Compound & Symmetry & System & Theory & Remark & Result & observed \\
\hline
Li2MgSi2O6 & R-3 & at 12 GPa & revPBE & - & CBM effective mass 0.54 m0 & - \\
trigonal HfSi$_3$C$_4$ & P3m1 & at 1.5 GPa & PBEsol & - & harmonic mean of the directional hole effective masses 0.366 m0 & - \\
KEuPd5Cu5 & Cmm2 & - & revPBE+U & doubtful & N(E) within ~0.4 eV of E$_F$ 0.427 states/eV per atom; spin polarization P close to the Fermi level 3.57 % & - \\
monoclinic FeNa$_2$Se$_2$O$_8$ & C2/c & - & r²SCAN & - & net magnetization 0.00 μ_B/atom & - \\
B2 RuTi & Pm$\bar{3}$m & - & r²SCAN & - & N(E) within ~0.2 eV of E$_F$ 0.240 states/eV per atom; average electron speed at the Fermi level 6.701 10⁵ m/s & - \\
orthorhombic GaIn$_2$PSb$_2$ & Imm2 & - & PET-OMat-S (machine-learned potential) & without LO-TO splitting & highest optical phonon frequency at Γ 287 1/cm & - \\
tetragonal Al$_2$AsSb & P4/mmm & - & PBEsol & - & lowest zone-centre optic mode frequency (negative when imaginary) -50.08 1/cm & - \\
rhombohedral Zr$_3$Hf$_2$O$_{10}$ & R$\bar{3}$m & (0001)-plane biaxial strain: +1% & PBEsol & - & harmonic mean of the directional hole effective masses 0.706 m0; energy difference ΔE with respect to the unstrained lattice 1.880 meV/atom; mean in-plane normal stress in the tension-positive convention 2.998 GPa & - \\
In3NP2 & Pm & - & PET-OMat-S (machine-learned potential) & - & enthalpy of formation -0.05 eV/atom & - \\
zinc-blende aluminum phosphide & - & - & LDA & - & mean atomic volume 20.2 A^3/atom & - \\
rhombohedral CrInO$_3$ & R3c & - & PET-OMat-S (machine-learned potential) & - & lowest zone-centre optic mode frequency (negative when imaginary) 141.3 1/cm & - \\
orthorhombic SnTiPb$_2$O$_6$ & Pmm2 & +2% biaxial (100) strain at constant perpendicular cell length & MACE-MPA-0 (machine-learned potential) & - & energy difference ΔE with respect to the unstrained lattice 7.284 meV/atom; mean in-plane normal stress in the tension-positive convention 3.944 GPa & - \\
trigonal TiCrHfN$_3$ & P3m1 & - & PBEsol & not the ground state & mean atomic volume 9.7 A^3/atom & - \\
monoclinic Ni$_4$Ge$_3$As$_9$ & Cm & - & PBE & - & a-axis lattice constant 11.78 Å; b 8.430 Å; unit-cell edge length c 8.309 Å; β (conventional cell) 134.9 deg & - \\
4H-SiC & P63mc & - & PBE & - & computed minimum vertical band gap 3.353 eV & SiC (3C, F-43m): smallest direct gap = 6.0 eV (298 K) \\
rhombohedral Bi$_2$SnPb & R3m & - & PBE+D3 & doubtful: it includes the strain energy of another functional's geometry & enthalpy of formation 0.19 eV/atom & - \\
orthorhombic SiO$_2$ (silica) & Imma & - & CHGNet 0.3.0 (machine-learned potential) & - & lowest zone-centre optic mode frequency (negative when imaginary) 54.68 1/cm & - \\
CrTaTe4 & - & ultrathin sheet & RPBE & - & net magnetization 0.45 μ_B/atom & - \\
zinc-blende aluminum arsenide & - & (001)-plane biaxial strain: +0.75% & PBEsol+D3 & - & mean atomic volume 22.8 A^3/atom & unstrained AlAs (F-43m): volume = 22.67 Å³/atom (diffraction) \\
monoclinic W$_2$Hf$_2$N$_5$ & C2/m & (001)-plane biaxial strain: +4.5% & PBEsol & - & N(E) within ~0.2 eV of E$_F$ 0.259 states/eV per atom & - \\
rock-salt InP & Fm-3m & - & PET-OMAD-S (machine-learned potential) & - & VRH shear modulus G 37.85 GPa; VRH Young's modulus 98.12 GPa; energy difference ΔE with respect to the zincblende phase 182.9 meV/atom & InP (F-43m): shear modulus = 34.3 GPa (isotropic average of measured elastic constants), Young's modulus = 89 GPa \\
hexagonal V$_3$Ga (vanadium-gallium) & P6$_3$/mmc & - & SevenNet-0 (machine-learned potential) & - & lowest zone-centre optic mode frequency (negative when imaginary) -48.29 1/cm & - \\
wurtzite InSb & P63mc & - & PBE & without LO-TO splitting & highest optical phonon frequency at Γ 168 1/cm & InSb (zincblende, F-43m): highest zone-centre phonon = 179.6 cm⁻¹ (300 K, polarized micro-Raman) \\
Sb2SSeI2 & P21/m & -0.8% uniaxial strain along [001] & PBE+D3(BJ) & - & a-axis lattice constant 8.546 Å; b 4.091 Å; unit-cell edge length c 10.18 Å; volumetric mass density 5.678 g/cm³; average nearest-neighbor distance ⟨d$_{NN}$⟩ 2.763 Å; minimum first-shell distance around S 2.511 Å & - \\
cubic Ag$_2$S (silver sulfide) & Fm$\bar{3}$m & at 4 GPa & LDA+SOC & doubtful: so small a gap may close between the k-points & computed energy gap 0.02 eV & Ag2S (P21/c) at ambient pressure: band gap = 1.03 eV \\
monoclinic Ti$_3$HfO$_8$ & C2/m & (100)-plane biaxial strain: +3% & PBEsol & - & maximum first-shell bond length around titanium 2.011 Å; ε$_⊥$ (normal to the (100) plane) -3.683 % & - \\
rhombohedral Ti$_2$ZnMgO$_6$ & R3 & +1% biaxial (0001) strain at constant perpendicular cell length & PBE & - & average nearest-neighbor distance ⟨d$_{NN}$⟩ 1.927 Å; minimum first-shell distance around Zn 2.059 Å; maximum first-shell bond length around zinc 2.289 Å & - \\
triclinic Al$_2$InSb$_3$ & P1 & - & r²SCAN & - & maximum first-shell bond length around antimony 2.818 Å & - \\
trigonal SnSi$_5$ & P3m1 & - & PBE & - & lowest zone-centre optic mode frequency (negative when imaginary) 67.37 1/cm & - \\
CdZnO2 & P3m1 & - & LDA & doubtful: it includes the strain energy of another functional's geometry & relative energy ΔE vs. Cm (form 1) 16.21 meV/atom & - \\
ZnNaHCl2 & Pmmm, No. 47 & at 10 GPa & HSE06@PBE & - & computed minimum vertical band gap 4.878 eV & - \\
monoclinic Hg$_3$MgS$_4$ & Pm & - & vdW-DF-C09 & doubtful: it includes the strain energy of another functional's geometry & enthalpy of formation -0.75 eV/atom & - \\